Crystal & Symmetry & System & Method & Remark & Result & experiment \\
\hline
Li$_{2}$S & No. 186 & - & HSE06 hybrid DFT & - & volume per atom 15 Å3/atom & Li2S (Fm-3m): volume 15.62 Å³/atom (diffraction) \\
La3MnSi6 & Cmcm & - & r2SCAN meta-GGA & - & volume per atom 21 Å3/atom & - \\
Sr2MnWO6 & P2_1/c & - & r2SCAN+U+rVV10 & - & volume per atom 13 Å3/atom & volume 12.92 Å³/atom (diffraction) \\
Hg$_{3}$CdSb$_{4}$ & No. 7 & - & r2SCAN meta-GGA & - & net magnetization 0.0 Bohr magnetons per atom & - \\
Ru$_{2}$B$_{9}$N$_{9}$ & No. 160 & - & r2SCAN meta-GGA & - & formation energy from the elements -1.0 eV/atom & - \\
AgCl & Pm-3m & - & HSE06 hybrid DFT & - & net magnetization 0.0 Bohr magnetons per atom & - \\
Ba$_{2}$(SeO$_{3}$)(SeO$_{4}$) & No. 26 & - & r2SCANh & - & formation energy from the elements -1.9 eV/atom & - \\
ZrRe$_{2}$Si$_{6}$ & No. 139 & - & r2SCAN meta-GGA & - & formation energy from the elements -0.3 eV/atom & - \\
TlBS$_{2}$ & No. 15 & spin polarisation off & DFT (PBE) & - & calculated density 5.06 g/cm3; crystal binding energy relative to isolated atoms 4.02 eV/atom & - \\
Y$_{6}$NiGaGe & No. 71 & - & r2SCAN meta-GGA & - & formation energy from the elements -0.5 eV/atom & - \\
CsSe & No. 71 & - & HSE06 hybrid DFT & - & calculated E$_{g}$^dir 2.48 eV & - \\
V$_{5}$IrBe$_{2}$ & No. 115 & spin polarisation off & r2SCAN meta-GGA & - & calculated density 7.99 g/cm3; crystal binding energy relative to isolated atoms 5.04 eV/atom; DOS at E$_{F}$ 1.00 per eV per atom & - \\
BiOF & No. 107 & - & DFT (PBE) & - & formation energy from the elements -1.8 eV/atom & - \\
NdMn$_{4}$Al$_{8}$ & No. 139 & - & r2SCAN meta-GGA & 4f moments left out & net magnetization 0.0 Bohr magnetons per atom & - \\
CsCu$_{3}$S$_{2}$ & No. 164 & - & DFT (PBE) & - & net magnetization 0.0 Bohr magnetons per atom & - \\
BaCaTi$_{2}$O$_{6}$ & No. 146 & - & r2SCAN meta-GGA & - & formation energy from the elements -3.4 eV/atom & - \\